| Crystal | Space group | Case | observed | Method | Remark | Top optical phonon [cm-1] |
|---|---|---|---|---|---|---|
| AlLaSeS | Pm | +1.6% biaxial strain in the (001) plane, other dimensions held | - | hybrid DFT (HSE06) | without LO-TO splitting | 323 |
| ZnV3C2 | P6_3/mmc | - | - | hybrid DFT (HSE06) | without LO-TO splitting | 718 |
| Au3AgBi2 | I4/mmm | - | - | DFT (PBEsol) | without LO-TO splitting | 141 |
| In6Cd3Hf2La | C2/m | - | - | DFT (PBEsol) | without LO-TO splitting | 190 |
| LuLiSTe | P3m1 | - | - | WC | without LO-TO splitting | 403 |
| scandium sesquiselenide | Immm | - | - | DFT (r2SCAN) | without LO-TO splitting | 280 |
| ZnHf2N | R-3m | -2.4% biaxial strain in the (0001) plane | - | hybrid DFT (HSE06) | without LO-TO splitting | 568 |
| copper(II) orthovanadate | P-1 | - | - | hybrid DFT (HSE06) | without LO-TO splitting | 941 |
| δ-Al3Pd2 | - | -1% biaxial strain in the (11-20) plane | - | DFT (r2SCAN) | without LO-TO splitting | 352 |
| TiGeO4 | Cmmm | on the lattice of HfGeO4 | - | DFT (r2SCAN) | without LO-TO splitting | 718 |
| KCsAs2O4 | C2 | on the lattice of CsKSb2O4 | - | DFT (PBEsol) | without LO-TO splitting | 681 |
| GaCuMg4 | I422 | +3% biaxial strain in the (100) plane, other dimensions held | - | DFT (PBEsol) | without LO-TO splitting | 248 |
| Y3AsBi2 | P-3m1 | on the lattice of Y3PBi2 | - | hybrid DFT (HSE06) | without LO-TO splitting | 195 |
| GaRu5 | Cmmm | - | - | MACE-MPA-0 (machine-learned potential) | without LO-TO splitting | 191 |
| gallium(III) nitride | R3m | - | GaN (F-43m): highest zone-centre phonon = 552 cm⁻¹ | r²SCAN+D4 | without LO-TO splitting | 732 |
| CaIrO3-type magnesium metagermanate | - | -1% biaxial strain in the (010) plane | unstrained MgGeO3 (R-3): highest zone-centre phonon = 722 cm⁻¹ (powder, Raman and infrared spectroscopy) | DFT (r2SCAN) | without LO-TO splitting | 775 |